Q: What does PBEsol give for indium(III) oxide [R3̄c] (P = 15 GPa)?
A: The calculated energy gap is 1.60 eV.
In experiments on In2O3 (corundum type, R-3c) at ambient pressure, the band gap is 3.0 eV (approximate).

Q: What does r²SCAN give for B1 potassium fluoride (biaxially strained by +0.8% in the (001) plane)?
A: The calculated energy gap is 6.83 eV.
In experiments on unstrained KF (Fm-3m), the band gap is 11.0 eV.

Q: What does HSE06@PBE give for GaInSSe [P6̄m2] (+1.5% biaxial strain in (0001), no Poisson relaxation)?
A: The calculated energy gap is 1.02 eV.

Q: What does PBEsol give for zinc-blende aluminum phosphide [F4̄3m] (with the lattice vectors of GaP)?
A: The calculated energy gap is 1.42 eV.
Measurements on unstrained AlP (F-43m) find a band gap of 2.5 eV.

Task: estimate the LDA result for InNbO₆Sr₂ [Fm3̄m].
Answer: calculated energy gap 3.69 eV

Task: estimate the PBE0@PBE result for lead sesquioxide [Cmcm].
Answer: calculated energy gap 2.39 eV

Task: estimate the HSEsol result for O₈Ti₃Zr [Cm] (biaxially strained by +2.4% in the (100) plane).
Answer: calculated energy gap 4.22 eV

Task: estimate the r²SCAN result for beta-silicon nitride (biaxially strained by +3.6% in the (0001) plane).
Answer: calculated energy gap 4.54 eV
As measured, unstrained Si3N4 (amorphous) has a band gap of 5.0 eV (298 K).

Q: What does HSE06@PBE give for boron phosphide [P6̄m2] (biaxially strained by -1% in the (0001) plane) (remark: doubtful: the k-points may have missed a band edge, or a crossing of bands)?
A: The calculated energy gap is 1.01 eV.
In experiments on unstrained BP (F-43m), the band gap is 2.0 eV (300 K).

Task: estimate the PBEsol result for CoCs₂F₆Na [Fm3̄m] (under uniaxial strain of -1.5% in the [111] direction, other dimensions fixed).
Answer: calculated energy gap 0.00 eV

Task: estimate the PBE result for NiPt₃Si₈Ti₄ [Pm].
Answer: calculated energy gap 0.00 eV

Q: What does r²SCAN give for cubic cesium manganese fluoride (remark: not the ground state)?
A: The calculated energy gap is 3.04 eV.

Task: estimate the PBE0@PBE result for Ba4HfO6 [R-3c].
Answer: calculated energy gap 5.39 eV

Q: What does rSCAN give for Fe4N [Pm-3m] (-0.5% uniaxial strain along [001])?
A: The calculated energy gap is 0.00 eV.

Task: estimate the r²SCAN result for CoFePd₂ [Fm3̄m] (with the lattice vectors of FeCoMn₂).
Answer: calculated energy gap 0.00 eV

Q: What does optB88-vdW give for TaVC2 [P4/mmm] (on the lattice of TaNbC2)?
A: The calculated energy gap is 0.00 eV.

Task: estimate the HSEsol result for HfMgO₁₂Sc₆ [C2] (biaxially strained by -1.5% in the (001) plane).
Answer: calculated energy gap 5.23 eV

Task: estimate the HSE06@PBE result for high-temperature clinoenstatite (magnesium metasilicate) (under uniaxial strain of +1% in the [100] direction, other dimensions fixed).
Answer: calculated energy gap 6.30 eV
Measurements on unstrained MgSiO3 (enstatite, Pbca) find a band gap of 8.8 eV (300 K, normal-incidence specular reflectance).

Task: estimate the PBE result for a two-dimensional structure of tungsten disulfide (+4.5% uniaxial strain along the shortest lattice vector).
Answer: calculated energy gap 1.42 eV

Task: estimate the GW (G₀W₀@PBE) result for Li3As [Fm-3m].
Answer: calculated energy gap 1.83 eV

Task: estimate the HSE06@PBE result for m-hafnia (biaxially strained by -1% in the (010) plane).
Answer: calculated energy gap 5.92 eV
Experiment gives unstrained HfO2 (monoclinic, P21/c) a band gap of 6.0 eV (approximate).

Q: What does HSE06 give for HO₂Tl [Pa3̄]?
A: The calculated energy gap is 0.66 eV.

Q: What does GLLB-SC give for CGeSi₂ [I4̄2d] (biaxially strained by +1% in the (001) plane)?
A: The calculated energy gap is 0.82 eV.

Q: What does HSEsol give for a two-dimensional structure of HfSeTe?
A: The calculated energy gap is 0.39 eV.